Ca$_2$MgTe$_3$ (space group P-3m1, #164) by vdW-DF3-opt2 (remark: without LO-TO splitting) -> ω$_{max}$(Γ) 242 cm^-1
BaSrAuSb (space group F-43m) by HSE06 (remark: without LO-TO splitting) -> ω$_{max}$(Γ) 102 cm^-1
SiGe (space group P21) by r²SCAN (remark: without LO-TO splitting) -> ω$_{max}$(Γ) 472 cm^-1 [observed: Si0.5Ge0.5 (diamond-type random alloy, Fd-3m): highest zone-centre phonon 490 cm⁻¹ (film, 300 K, Raman scattering)]
RbLiTa$_2$O$_6$ (space group Pmm2, #25) by PET-MAD-S 1.6 (machine-learned potential) (remark: without LO-TO splitting) -> ω$_{max}$(Γ) 825 cm^-1
MgHfSiO5 (space group C2/c) by SevenNet-0+D3(BJ) (machine-learned potential) (remark: without LO-TO splitting) -> ω$_{max}$(Γ) 971 cm^-1
TiMoTaSe6 (space group P3m1) by r2SCAN+rVV10 (remark: without LO-TO splitting) -> ω$_{max}$(Γ) 337 cm^-1
LaIn$_2$NC$_2$ (space group P-3m1, #164) by MACE-MPA-0 (machine-learned potential) (remark: without LO-TO splitting) -> ω$_{max}$(Γ) 408 cm^-1
hcp silver (space group P6$_3$/mmc, #194), applied [0001]–[11-20] shear of +6.75% by PBEsol (remark: without LO-TO splitting) -> ω$_{max}$(Γ) 178 cm^-1
Hf$_2$MnN (space group Cmcm, #63) by PBEsol (remark: without LO-TO splitting) -> ω$_{max}$(Γ) 535 cm^-1
K$_2$GeClBr$_3$ (space group Immm, #71) by PBEsol (remark: without LO-TO splitting) -> ω$_{max}$(Γ) 132 cm^-1
SbS2 (space group C2/m), -0.5% biaxial strain in the (001) plane by HSE06+D3(BJ) (remark: without LO-TO splitting) -> ω$_{max}$(Γ) 517 cm^-1
Mg$_3$MoP$_4$ (space group Pmn2$_1$, #31), under uniaxial strain of +0.5% in the [100] direction by PBEsol (remark: without LO-TO splitting) -> ω$_{max}$(Γ) 423 cm^-1